First-principles data

[DFT (PBEsol)] triclinic Na2H6SeSO10 (P1) (remark: without LO-TO splitting): top optical phonon = 3406 cm⁻¹
[DFT (PBE)] ordered Hf0.75Zr0.25Se2, two-dimensional crystal, isotropic in-plane strain of +2.25%: ionization potential = 5.8 eV
[PET-MAD-S 1.6 (machine-learned potential)] orthorhombic In6P5As (C222), under biaxial strain of -0.8% in the (001) plane: volume = 26 Å³ per atom
[PET-OMat-S (machine-learned potential)] thortveitite-type magnesium diarsenate, under biaxial strain of -1.5% in the (010) plane: lowest optical phonon at the zone centre (negative if imaginary) = -105.2 cm⁻¹
[DFT (PBEsol)] rhombohedral ordered Sn0.1Si0.4Ge0.5 (R3m), under biaxial strain of -1.5% in the (0001) plane: density of states within about 0.2 eV of the Fermi level = 0.091 states/eV per atom, energy relative to the unstrained cell = 5.425 meV/atom, mean in-plane stress, positive in tension = -2.514 GPa
[r2SCAN meta-GGA] beta-quartz silicon(IV) oxide, -1% axial strain in the [11-20] direction: energy relative to the unstrained cell = 0.662 meV/atom, uniaxial stress, positive in tension = -1.319 GPa
[DFT (PBEsol)] ordered ZrPCl0.5Br0.5, two-dimensional crystal, isotropic in-plane strain of -2%: energy relative to the unstrained cell = 0.774 meV/atom, mean in-plane stress, positive in tension = -0.055 N/m
[PW91] BN (boron nitride), two-dimensional crystal: theoretical smallest direct gap = 4.681 eV
[revPBE] MnNiF4 (Cmmm): net moment = 0.5 μB per atom
[GLLB-SC] gamma-Si3N4 (Fd-3m): theoretical band gap = 5.9 eV [observed: band gap 4.85 eV (powder, soft X-ray emission and absorption)]
[DFT (PBEsol)] rhombohedral MgSnSb2 (R3m): energy of formation = -0.1 eV per atom
[MACE-MPA-0 (machine-learned potential)] rhombohedral LaY3O6 (R32), R3 ordering, 38% unlike pairs: volume = 16 Å³ per atom
[DFT (PBEsol)] orthorhombic W2CrS6O3 (Cmmm): density of states within about 0.4 eV of the Fermi level = 0.416 states/eV per atom, spin polarisation near the Fermi level = 30.48 %
[MS2] monoclinic Sn4Ge3Si5 (Cm), under biaxial strain of +3% in the (100) plane: energy relative to the unstrained cell = 17.68 meV/atom, mean in-plane stress, positive in tension = 3.459 GPa
[DFT (PBEsol)] ZrTe2I2, two-dimensional crystal: lowest optical phonon at the zone centre (negative if imaginary) = 43.67 cm⁻¹
[DFT (PBEsol)] InAlAsP (R3m): density = 4.277 g/cm³, mean distance to the nearest neighbour = 2.471 Å, lattice constant a = 4.074 Å, lattice constant c = 20.07 Å, mean distance from the P site to its 4 nearest neighbours = 2.473 Å
[LAK] orthorhombic SrCaAsI (Pmm2), under biaxial strain of +1% in the (001) plane: hole mass (harmonic mean over directions) = 0.910 m_e
[DFT (PBE)] trigonal ZrTa (P-3m1): lowest optical phonon at the zone centre (negative if imaginary) = -87.37 cm⁻¹
[PET-OMat-S (machine-learned potential)] hexagonal KGeAsCl2 (P-6m2): volume = 31 Å³ per atom
[r2SCAN meta-GGA] orthorhombic NaCrVO4 (Pnma): largest spin moment on one atom = 2.880 μB
[PET-MAD-S 1.6 (machine-learned potential)] monoclinic ordered Cd0.25Zn0.75S0.75Se0.25 (Cm), under biaxial strain of -0.8% in the (001) plane: energy relative to the unstrained cell = 0.812 meV/atom, mean in-plane stress, positive in tension = -0.767 GPa
[DFT-LDA] monoclinic Li2MnO3, P = 6 GPa: lattice constant a = 4.771 Å, lattice constant b = 8.253 Å, lattice constant c = 4.824 Å, density = 4.331 g/cm³, mean distance to the nearest neighbour = 1.899 Å, shortest distance from Mn to its first shell of neighbours = 1.863 Å [observed: Li2MnO3 (C2/m): a = 4.937, b = 8.532, c = 5.03 Å (diffraction, on the paper's own axes); Li2MnO3 (monoclinic, C2/m) at ambient pressure: density 3.9 g/cm³]
[DFT (PBEsol)] spinel sodium wolframate: volume = 14 Å³ per atom [observed: volume 13.59 Å³/atom (298 K, diffraction)]
[DFT (PBE)] orthorhombic PrHoNi2P4 (Immm): lattice constant a = 3.913 Å, lattice constant b = 7.809 Å, lattice constant c = 18.03 Å